Calculated properties

With hybrid DFT (HSE06), we obtain for Al₆Au₃Sr₂ (space group P6̄2m, no. 189) a calculated VBM–CBM gap of 0.00 eV.
With HISS, we obtain for BiInCuCo (space group Pmc2₁, no. 26) a calculated VBM–CBM gap of 0.00 eV.
Calculations on the (100) surface of ordered GaAs₀.₅Sb₀.₅ (space group P2₁, no. 4) (11.4 Å thin film) with HISS+SOC yield a calculated VBM–CBM gap of 0.00 eV. Measurements on bulk GaAs0.5Sb0.5 (alloy, F-43m) find a band gap of 0.81 eV.
Calculations on Ag₃Pt₅ (space group Amm2, no. 38) with hybrid DFT (HSE06) yield a calculated VBM–CBM gap of 0.00 eV.
Calculations on the (001) surface of ZrSi2O6 (space group C2/c) (7.6 Å film) with DFT (PBEsol) yield a calculated VBM–CBM gap of 3.72 eV.
With DFT (PBEsol), we obtain for ordered Mo₀.₅W₀.₅Au₂ (space group Amm2, no. 38) a calculated VBM–CBM gap of 0.00 eV.
With hybrid DFT (HSE06), we obtain for the (110) surface of CuIrS2 (space group P21/m) (12.2 Å film) a calculated VBM–CBM gap of 1.73 eV.
Calculations on a (100)-cut slab of Sc₃SiSe (around 15 Å in thickness, indices relative to the ordered structure's axes, outermost Sc exchanged for Ga) with hybrid DFT (HSE06) yield a calculated VBM–CBM gap of 0.00 eV.
Calculations on Y₄Ba₃O₉ (space group R3, no. 146) with DSH yield a calculated VBM–CBM gap of 5.99 eV. As measured, it has a band gap of 5.59 eV (powder, diffuse reflectance).
With HSEsol, we obtain for CrNbSi (space group P6̄2m, no. 189) a calculated VBM–CBM gap of 0.00 eV.
Calculations on a sheet of GaAlSeS (space group P3m1) (1 layer) with r²SCAN+D3(BJ) yield a calculated VBM–CBM gap of 2.42 eV.
Calculations on the (010) surface of Be₂MgSe₃ (space group Cc, no. 9) (17.3 Å thin film) with hybrid DFT (HSE06) yield a calculated VBM–CBM gap of 3.58 eV.
Calculations on NbSr₂SbO₇ (space group Cm, no. 8) with DFT (LDA) yield a calculated VBM–CBM gap of 2.12 eV.
With mBEEF, we obtain for VNbP₈ (space group C2, no. 5) a calculated VBM–CBM gap of 0.00 eV.
With hybrid DFT (HSE06), we obtain for Sn₂BaTe₃ (space group Pmc2₁, no. 26) a calculated VBM–CBM gap of 0.92 eV.
With hybrid DFT (HSE06), we obtain for a (001) film of TaNb11 (about 15 Å thick, with Ti for the outermost Nb) a calculated VBM–CBM gap of 0.00 eV.
Calculations on the (0001) surface of AlFe₂ (space group P3̄m1, no. 164) (7.6 Å thin film) with PBEsol+DMFT yield a calculated VBM–CBM gap of 0.00 eV.
With DFT (LDA), we obtain for the (112̄0) surface of Sn₂Ni₂Cu₃Ag (space group R3̄m, no. 166) (6.4 Å thin film) a calculated VBM–CBM gap of 0.00 eV.
Calculations on the (010) surface of Au₃Pd₂La₃ (space group Cmcm, no. 63) (10.5 Å thin film) with hybrid DFT (HSE06) yield a calculated VBM–CBM gap of 0.00 eV.
Calculations on the (100) surface of NbPd2 (space group I4/mmm) (8.4 Å film) with hybrid DFT (HSE06) yield a calculated VBM–CBM gap of 0.00 eV.
With HSE12, we obtain for the (100) surface of ordered PbSe₀.₄Te₀.₆ (space group I4/mmm, no. 139) (4.5 Å thin film) a calculated VBM–CBM gap of 1.99 eV.
Calculations on a free-standing 2D crystal of Cr₃TiTe₈ (space group R3̄m, no. 166) (2-layer) with rev-vdW-DF2 yield a calculated VBM–CBM gap of 0.00 eV.
Calculations on the (010) surface of BeCsBr₃ (space group Cmc2₁, no. 36) (7.1 Å thin film) with hybrid DFT (HSE06) yield a calculated VBM–CBM gap of 5.71 eV.
Calculations on a free-standing 2D crystal of LuOBr (space group R3̄m, no. 166) (1-layer slab) with HSE06+D3 yield a calculated VBM–CBM gap of 5.16 eV.
Calculations on a (100)-cut slab of InNi₂Lu₂ (thickness ~7 Å, La replacing the outermost Lu atoms) with hybrid DFT (HSE06) yield a calculated VBM–CBM gap of 0.00 eV.
With optPBE-vdW, we obtain for ordered AlAs₀.₆Sb₀.₄ (space group Imm2, no. 44) a calculated VBM–CBM gap of 0.89 eV.
With hybrid DFT (HSE06), we obtain for the (100) surface of SnGa₂ZnSr (space group Imm2, no. 44) (4.5 Å thin film) a calculated VBM–CBM gap of 0.00 eV.
Calculations on a free-standing 2D crystal of CrSeI (space group P2₁/m, no. 11) (2-layer) with hybrid DFT (HSE06) yield a calculated VBM–CBM gap of 1.53 eV.
With hybrid DFT (HSE06), we obtain for the (001) surface of InP (space group P4₂/mnm, no. 136) (14.6 Å thin film) a calculated VBM–CBM gap of 1.47 eV. As measured, bulk InP (sphalerite, F-43m) has a band gap of 1.3 eV.
Calculations on Mg2CdTe3 (space group Cc) with DFT (r2SCAN) yield a calculated VBM–CBM gap of 2.39 eV.
With HSEsol, we obtain for the (100) surface of AlMo (space group P4/nmm, no. 129) (9.6 Å thin film) a calculated VBM–CBM gap of 0.00 eV.
With DFT (PBEsol), we obtain for pyrite-type ZnO₂ a calculated VBM–CBM gap of 2.23 eV. When ZnO2 (Pa-3) is measured, the band gap is 4.5 eV (nanostructure, optical measurement).